DFT results

BGa3P4 (space group #38), In_B, substituted fraction x = 1/4 by DD-r²SCANH → computed widest DOS gap near the Fermi level EF 1.912 eV, computed E_LUMO − E_HOMO 1.912 eV
ordered MoS0.5SeTe0.5, two-dimensional structure by HSE06 → computed widest DOS gap near the Fermi level EF 1.869 eV, computed E_LUMO − E_HOMO 1.869 eV
AgS4ScSn (space group #74), Cl_S (next to 1 Ag, 1 Sc and 2 Sn), substituted fraction x = 1/16 by HSE06 → computed widest DOS gap near the Fermi level EF 0.855 eV, computed E_LUMO − E_HOMO 0.000 eV
cubic O2Zn by DD-r²SCANH → computed widest DOS gap near the Fermi level EF 5.875 eV, computed E_LUMO − E_HOMO 5.875 eV; vs experimental value: O2Zn (Pa-3): band gap 4.5 eV (nanostructure, optical measurement)
alpha-HgS, Mo_Hg, substituted fraction x = 1/12 by r2SCAN (remark: doubtful: the moment doesn't fit the electron count, so bands are partly filled on this k-mesh) → computed widest DOS gap near the Fermi level EF 0.557 eV, computed E_LUMO − E_HOMO 0.000 eV; vs experimental value: undoped HgS (α (cinnabar), P3121): band gap 2.03 eV (298 K, direct)
B6O13Zn4 (space group #217), Ga_Zn, substituted fraction x = 1/8 by HSE06 → computed widest DOS gap near the Fermi level EF 3.504 eV, computed E_LUMO − E_HOMO 1.405 eV, net spin magnetic moment per cell 1 Bohr magnetons, maximum site-projected spin moment 0.186 Bohr magnetons; vs experimental value: undoped B6O13Zn4 (I-43m): band gap 5.71 eV (UV cutoff edge in transmission)
AlInS3, P_S (site 1 of 3) in a sheet, substituted fraction x = 1/24 by HISS → computed widest DOS gap near the Fermi level EF 2.314 eV, computed E_LUMO − E_HOMO 2.314 eV, net spin magnetic moment per cell 1 Bohr magnetons, maximum site-projected spin moment 0.502 Bohr magnetons
Al4As7Ga3 (space group #119) by EV93 → computed widest DOS gap near the Fermi level EF 1.699 eV, computed E_LUMO − E_HOMO 1.699 eV
ordered Sc2Cd0.5Zn0.5O4 (space group #216) by DD-r²SCANH → computed widest DOS gap near the Fermi level EF 5.807 eV, computed E_LUMO − E_HOMO 5.807 eV
orthorhombic Cd2O4Sn by r²SCAN0 → computed widest DOS gap near the Fermi level EF 3.170 eV, computed E_LUMO − E_HOMO 3.170 eV
S4Se3Zn7 (space group #8), V_S× (site 4 of 4), supercell of 28 atoms by DD-RSH-CAM → computed widest DOS gap near the Fermi level EF 2.696 eV, computed E_LUMO − E_HOMO 2.696 eV
alpha-GeTe, Fe_Ge, 6.25% Fe doping by r²SCANh (remark: doubtful: the k-points may have missed a band edge, or a crossing of bands) → computed widest DOS gap near the Fermi level EF 1.229 eV, computed E_LUMO − E_HOMO 1.229 eV; vs experimental value: undoped GeTe (R3m): optical gap 0.5 eV
Cu3PS2Se2 (space group #31) by HSE03 → computed widest DOS gap near the Fermi level EF 1.399 eV, computed E_LUMO − E_HOMO 1.399 eV
ordered Ga0.625Al0.375As0.875Sb0.125 (space group #6) by r2SCAN → computed widest DOS gap near the Fermi level EF 0.770 eV, computed E_LUMO − E_HOMO 0.770 eV
C2CsO2 (space group #12) by HSE06 (remark: doubtful: it relaxed to a cell whose proportions differ from the given one's by over 8%) → computed widest DOS gap near the Fermi level EF 4.283 eV, computed E_LUMO − E_HOMO 4.283 eV
Ga2N4SnZn (space group #82), O_i×, supercell of 40 atoms by DSH → computed widest DOS gap near the Fermi level EF 2.205 eV, computed E_LUMO − E_HOMO 2.205 eV